Calculated properties

compound; symmetry; case; functional; remark; result; measured
O5SeU; P21/m; -; HSE06+D3(BJ); -; "calculated largest energy gap near the Fermi level 3.798 eV; calculated energy of the lowest unoccupied state relative to the highest occupied state 3.798 eV"; -
Cu2NiPd(10-10); R-3m; 4.5 Å thin film; HISS; -; net magnetic moment μ 0.26 μB per atom; -
Ag4Sr(100); I4/mmm; 6.4 Å thin film; HSE06; doubtful: it includes the strain energy of another functional's geometry; surface energy 0.67 J/m^2; -
AuIn2NiPd; P3m1; Au_{Ni}^{×} defect (next to 1 Au, 7 In and 3 Ni), pure-element reservoirs, 30-atom supercell; HSE06; doubtful: it includes the strain energy of another functional's geometry; ΔEf -0.16 eV; -
AlHf2Ni4Zn; P-3m1; -; GAM; -; density of states within about 0.2 eV of the Fermi energy 0.668 states/eV per atom; -
BaP2Pt2Y; P-3m1; -; PBEsol; -; bulk modulus B0 108 GPa; -
Co3FeNi6Pt4; Pm; -; r²SCAN; doubtful: it includes the strain energy of another functional's geometry; mixing energy relative to Co2Pt2Ni3 and Fe2Pt2Ni3 in the R-3m structure -8.730 meV/atom; -
PtTa; Pmma; -; PBEsol; -; "density of states within about 0.4 eV of the Fermi energy 0.552 states/eV per atom; VRH shear modulus G 131.7 GPa; modulus of elasticity (Hill average) 340.0 GPa; isotropic Poisson ratio (VRH) 0.291; longitudinal wave speed cL in a polycrystal 4.770 km/s; transverse sound velocity vt of the polycrystalline aggregate 2.590 km/s"; -
ordered V3W0.5Mo0.5; Amm2; Ta_{Mo} defect, sublattice concentration 1/4; r²SCAN; -; "unit cell dimension a 4.321 Å; b 6.066 Å; c 8.504 Å; average bond length at the dopant site (8 nearest neighbors) 2.673 Å; relative change in volume per atom 0.648 %"; -
GeIr3Ni3Si5; Pmm2; -; PBEsol; -; calculated energy gap 0.00 eV; -
wurtzite CdTe; -; Sn_{Te} defect, sublattice concentration 1/18; HSE06; -; "calculated largest energy gap near the Fermi level 0.499 eV; calculated energy of the lowest unoccupied state relative to the highest occupied state 0.499 eV; cell spin magnetic moment 2 μB; maximum spin magnetic moment on a single atom 0.451 μB"; CdTe (P63mc): band gap 1.47 eV (film, UV-Vis absorption)
La3NSeTe(110); P21/m; 11.4 Å thin film; PBEsol; -; density of states within about 0.2 eV of the Fermi energy 0.580 states/eV per atom; -
Al2Au6Ni7Pd; C2; -; PBEsol; -; V/N 13.5 Å³/atom; -
I3Ni; P321; -; PBEsol; -; formation energy -0.21 eV atom⁻¹; -
As2In5P2Sb; P1; -; GFN1-xTB (tight binding); -; "longitudinal wave speed cL in a polycrystal 3.832 km/s; transverse sound velocity vt of the polycrystalline aggregate 1.743 km/s; θD from the mean sound velocity 191.7 K"; -
AlLaMgPd2(100); P4/nmm; 6.4 Å thin film; r2SCAN+rVV10; -; vacuum work function 3.67 eV; -
HSe2Y; P21/m; -; LDA; -; directional harmonic mean hole mass ⟨1/mh*⟩⁻¹ 0.495 m_0; -
ordered LaSe1.5S0.5; Imm2; -; N12; doubtful; electron effective mass 1.06 m_0; -
AuPtTi; I4mm; Vac_{Pt}^{×} defect, supercell size: 27 atoms; HSE06; doubtful: the average over energy may be far from the value at the Fermi level itself, and can even change the other way; density of states within about 0.4 eV of the Fermi energy 0.308 states/eV per atom; -
CoNb2Ni3; P63/mmc; Ru_{Co} defect, sublattice concentration 1/6; optPBE-vdW; doubtful: it includes the strain energy of another functional's geometry; substitution energy E_sub 0.01 eV; -
PdCuAl2; P4/mmm; neutral Pd vacancy, 32-atom cell, from the pure elements; PBEsol; -; ΔEf 1.86 eV; -
Mg3Pt7; -; (100)-cut slab, slab thickness ca. 14 Å, Miller indices {110} referred to the underlying cubic lattice; PBEsol; -; "unit cell dimension a 3.937 Å; b 5.529 Å; average nearest-neighbor distance 2.689 Å; z_max − z_min of the atomic positions 12.43 Å"; -
Ag7Ga2Zn2; Imm2; -; PBEsol; -; lowest optical phonon frequency at Γ (imaginary shown as negative) 20.04 1/cm; -
BaCaAu2; P4/mmm; (110) surface, 8.0 Å film; AM05; -; calculated energy gap 0.00 eV; -
Y6UO12; R-3; neutral Y interstitial, 38-atom cell; PBEsol; -; largest host-atom relaxation distance 0.418 Å; -
Sc2PdCu2; -; (110) film, about 12 Å thick (on the ordered crystal's own axes), with Au for the outermost Cu; HSE12; -; vacuum work function 3.91 eV; -
FeNbO6Sr2; P21/c; Vac_{Nb}^{×} defect, supercell size: 40 atoms; PBEsol0; not the ground state; "calculated largest energy gap near the Fermi level 1.580 eV; calculated energy of the lowest unoccupied state relative to the highest occupied state 0.000 eV; cell spin magnetic moment 15 μB; maximum spin magnetic moment on a single atom 3.846 μB"; undoped FeNbO6Sr2 (cubic double perovskite, Fm-3m): band gap 2.06 eV
Cu3OTi3; Fd-3m; Ag_{Ti} defect, sublattice concentration 1/12; HSE06; -; density of states within about 0.4 eV of the Fermi energy 0.544 states/eV per atom; -
CuTa2O6; P-1; -; rMS-RPBEl; not the ground state; net magnetic moment μ 0.11 μB per atom; -
Al3MgZr12; P4/mmm; Pb_{Al} defect (site 2 of 2), sublattice concentration 1/6; r²SCAN; -; substitution energy E_sub 0.37 eV; -
CdMgTe5Zn3; R3m; -; PET-OMat-S+D3(BJ) (machine-learned potential); -; bulk modulus B0 43 GPa; -
As2BaNa4; R-3m; -; HSE06; -; calculated minimum direct energy gap 1.211 eV; -